DFT results

Sr3MgSn3 (space group C2/m), (20-1) surface by r2SCAN (remark: on (20−1), N next to Sr, H to Sn and Sr) -> r2SCAN NH3* dissociation barrier 1.06 eV, r²SCAN barrier height Eb for dissociative chemisorption of gaseous NH3 0.27 eV, ETS(NH3 dissociation, r²SCAN) 0.272 eV
(021)-oriented RuGa15Bi8P8 surface (space group No. 1) by r2SCAN -> surface energy σ 0.59 J m-2
LiLa2MoO6 (space group No. 14) by r2SCAN+U -> V/N 12.6 A^3/atom; vs measured: volume = 12.54 Å³/atom (295 K, diffraction)
Sr7Bi16HgO48 (space group No. 162) by PBEsol -> heat of formation -1.33 eV atom⁻¹
stannite copper zinc germanium sulfide by r2SCAN -> crystal density 4.41 g/cm3, ΔE vs. competing phases -1 meV per atom, cohesive energy (E_coh) 3.67 eV atom⁻¹; vs measured: density = 4.354 g/cm³ (stannite, 300 K, X-ray)
Nb (space group Pm-3n), (100) surface by r2SCAN -> surface energy σ 2.22 J m-2; vs measured: Nb (Im-3m): mean surface energy = 2.1 J/m² (high temperature, near melting point)
ZnGaPS (space group No. 160) by QSGW -> smallest direct gap from quasiparticle self-consistent GW 3.44 eV
(311)-oriented C15 HoRh2 surface by r2SCAN -> adsorption energy E_ads of H at the r2SCAN level -0.97 eV, adsorption energy E_ads of S at the r2SCAN level -3.466 eV, r²SCAN adsorption energy difference ΔE_H* − ΔE_S* 2.50 eV
(100)-oriented Zr5Ge2As2 surface (space group No. 64) by r2SCAN -> surface energy σ 1.11 J m-2
hexagonal Ge2Sb2Te5 (space group P-3m1) by r2SCAN+rVV10 -> elastic shear modulus 26 GPa, Young's modulus E 64 GPa
strontium magnesium tungstate (space group No. 225) by r2SCAN -> elastic shear modulus 93.5 GPa, Young's modulus E 231 GPa
MgHgSi2P4 (space group No. 82), Se_{i} center by the study of a defect (r2SCAN, against HSE06's band edges) -> defect formation enthalpy at mid-gap EF under the growth conditions most favourable to the defect 3.38 eV, energy to form the interstitial from its elemental reservoir at a mid-gap Fermi level 2.11 eV
ScGaO3 (space group No. 12) by HSEsol -> heat of formation -2.94 eV atom⁻¹
YNiGe (space group Pnma), (201) surface, no spin by r2SCAN -> WF 3.42 eV
Zn2Si2As3P (space group No. 5) by derived from HSE06, and from the study of doping limits (r2SCAN, against HSE06's band edges) -> energy difference between the n-type and p-type doping limits 1.76 eV
W5B18P (space group No. 156) by r2SCAN, harmonic -> r2SCAN frequency of the lowest optical mode at Γ (negative values denote imaginary frequencies) -138 cm^-1, max. phonon frequency at q = 0 (r2SCAN, without NAC) 990 cm^-1, lowest r2SCAN vibrational frequency among modes that double the unit cell (negative for an imaginary mode) -139 cm^-1, phonon ω_min (r2SCAN, negative if imaginary, else 0) -139 cm^-1, highest phonon frequency calculated with r2SCAN 991 cm^-1